As4 Ge3 (space group P-43m, no. 215) | PBE | polycrystalline longitudinal sound velocity: 4.101 km s⁻¹ | transverse acoustic velocity vT in polycrystalline form: 2.357 km s⁻¹ | Debye temperature derived from elastic moduli: 269.9 K
BiSb3Se3Te3 (space group Cm), neutral Se vacancy (next to 6 Sb), 30-atom cell, from the pure elements | LDA (remark: doubtful: it includes the strain energy of another functional's geometry) | defect formation energy: 2.13 eV
TaMoS2Se2 (space group P3m1) | LDA (remark: doubtful) | DOS within ~0.4 eV of EF: 0.359 states/eV per atom
Mo1 S1 Se1 (space group C2/m, no. 12), two-dimensional structure, 2 layers | SevenNet-0+D3(BJ) (machine-learned potential) | energy of cleavage: 0.49 J/m²
A-type scandium(III) oxide(0001), 11.1 Å film | r2SCAN | ionisation energy: 7.30 eV
Mn2 S1 Te1 (space group R3m, no. 160) | PET-OMat-S (machine-learned potential) | cell volume per atom: 26.4 Å^3/atom
gallium indium nitride (GaIn3N4) (space group P-43m, no. 215) | r2SCAN | theoretical max. energy gap near EF: 0.330 eV | theoretical E_LUMO − E_HOMO: 0.330 eV
yttrium cobalt gold arsenide (YCo2Au2As2) (space group Pm, no. 6) | PBEsol | ΔEf: -0.35 eV per atom
hafnium tin oxide (HfSnO4) (space group Cmmm, no. 65), (100) facet, 13.7 Å film | PBE | mean NN distance: 2.040 angstrom | slab thickness between the outermost nuclei: 13.04 angstrom | minimum interatomic distance: 1.967 angstrom
W3SSe5, sheet | PBEsol (remark: doubtful) | electron affinity (EA): 3.57 eV
columbite-type stannic oxide(010), 11.7 Å film | PET-MAD-S 1.6 (machine-learned potential) | γ_surf: 1.61 J/m²
L12 Pd3Fe | PBE | cell volume per atom: 14.7 Å^3/atom
As4P3Br3 (space group Cm), sheet, 2 layers | PET-MAD-S 1.6+D3(BJ) (machine-learned potential) | energy of cleavage: 0.27 J/m²
PdHfO3 (space group R-3), (11-20) surface, 8.2 Å film | PBEsol (remark: doubtful: it includes the strain energy of another functional's geometry) | γ_surf: 0.30 J/m²
Li-Ag-In-Bi compound Li4Ag2InBi (space group R3m, no. 160) | MACE-MPA-0 (machine-learned potential) (remark: without LO-TO splitting) | top zone-centre optical mode: 297 cm^-1
PtAgCu2 (space group Pmm2), (110) surface, 8.8 Å film | PET-OMAD-S (machine-learned potential) | γ_surf: 1.36 J/m²
cobalt nickel silicide (Co2NiSi6) (space group I4/mmm, no. 139), (100) facet, 3.8 Å film | PBE | DOS within ~0.2 eV of EF: 0.516 states/eV per atom
gallium(III) arsenide | PBE | a-axis lattice constant: 5.750 angstrom | crystallographic density Dx: 5.053 g/cm^3 | mean NN distance: 2.490 angstrom | average nearest-neighbor distance around Ga (CN = 4): 2.490 angstrom; vs experiment: a = 5.65 Å (unstrained), density 5.3161 g/cm³ (298 K, given as specific gravity)
corundum-type Ti2O3 (space group R-3c), (0001) surface, 4.7 Å film | LDA | DOS within ~0.2 eV of EF: 0.641 states/eV per atom
CdBiS2Br (space group C2/m), (100) surface, 6.6 Å film | r2SCAN | ionisation energy: 5.22 eV
Ge1 Ni4 Si3 (space group R3, no. 146), Ag_Ni center (next to 1 Ge, 6 Ni and 6 Si), 1 in 16 | PBE | DOS within ~0.4 eV of EF: 0.439 states/eV per atom
niobium tantalum carbide (Nb4Ta2C3) (space group C2/m, no. 12), (100) facet, 8.1 Å film | PBE | mean NN distance: 2.149 angstrom | slab thickness between the outermost nuclei: 6.743 angstrom | minimum interatomic distance: 2.096 angstrom
Mg6CdHgF16 (space group C2/m) | LDA (remark: doubtful: it includes the strain energy of another functional's geometry) | ΔEf: -3.28 eV per atom
L10 PdPt (space group P4/mmm, no. 123) | PBE | cell volume per atom: 15.4 Å^3/atom
NaLiCl2 (space group P4/mmm), (110) surface, 10.7 Å film | revPBE | theoretical smallest valence-to-conduction band gap at the same k-point: 5.584 eV
chlorargyrite (silver(I) chloride), (001) facet, 8.4 Å film | PBE | ionisation energy: 5.58 eV; vs experiment: AgCl (Fm-3m): ionisation energy 6 eV (photoemission threshold)
cadmium zinc tungsten oxide (CdZnW2O8) (space group P2, no. 3), N_O center (site 2 of 4), 12.5% N | PBE (remark: doubtful) | maximum local spin moment: 0.508 Bohr magnetons
palladium, film, in (111) orientation,, about 9 Å thick, with Pt for the outermost Pd | PBEsol | mean NN distance: 2.733 angstrom | distance between the outermost atomic planes: 6.763 angstrom | nearest-neighbour separation between a substitutional atom and the host film: 2.766 angstrom
Mn2B (space group I4/mcm) | PBE (remark: doubtful) | cell volume per atom: 8.8 Å^3/atom; vs experiment: volume 9.29 Å³/atom (diffraction)
C2 N3 Ti5 (space group C2/m, no. 12), V_C[0] center, 30-atom cell, from the pure elements | PBEsol | defect formation energy: 0.85 eV
cesium chloride(110) (space group Pm-3m, no. 221), 16.8 Å film | LDA | ionisation energy: 5.68 eV; vs experiment: CsCl (Pm-3m): ionisation energy 7.71 eV (photoelectric threshold)
Ge1 O4 Si1 (space group Cc, no. 9), Al_Si center, 25% Al | HSE03 | theoretical max. energy gap near EF: 4.827 eV | theoretical E_LUMO − E_HOMO: 0.277 eV | net magnetic moment of the simulation cell (spin only): 1 Bohr magnetons | maximum local spin moment: 0.294 Bohr magnetons